formula; symmetry; case; expt.; theory; mean atomic volume [Å³/atom]
MnAl; Pm-3m; +1.6% biaxial strain in the (001) plane; -; PBEsol; 12
P1 S2; P-3m1; -; -; rev-vdW-DF2; 18
Ba3 O9 Ti2 Zr1; Amm2; -; -; r2SCAN; 13
Co3 Ru1 Ti1 W1; R3m; -; -; MACE-MPA-0 (machine-learned potential); 13
Br6 Cs2 Pd1 Zn1; I4/mmm; -; -; HSE06; 35
Mo1 N2 Ti1; R-3m; -; -; r2SCAN; 10
Fe6 Ge1 Tl1; P4/mmm; -; -; r2SCAN; 13
ordered Al0.5Ga0.5Se; Cm; -; -; HSE06+D3; 25
Al1 Ga2 Lu1 Ni4; R-3m; under biaxial strain of +1% in the (10-10) plane; -; PBEsol; 14
Co2 Cu3 Ni2; Imm2; -; -; r2SCAN; 11
Ca1 Hg2 Mg1 S7 Zn3; Cm; pressurized to 2 GPa; -; PBEsol; 22
Ni1 Pd5 Si3; I-4m2; -1.5% axial strain in the [100] direction; -; HSEsol; 14
Co5 Pt1; P-62m; -; -; LDA; 11
Lu1 Zn4; I4/mmm; -; -; PET-OMAD-S (machine-learned potential); 16
In2 O12 W3; Pbcn; under biaxial strain of -1.5% in the (001) plane; unstrained In2 O12 W3 (Pbcn): volume = 18.38 Å³/atom (diffraction); r2SCAN; 18
PbHg4S5; I-4m2; -; -; PET-OMat-S (machine-learned potential); 29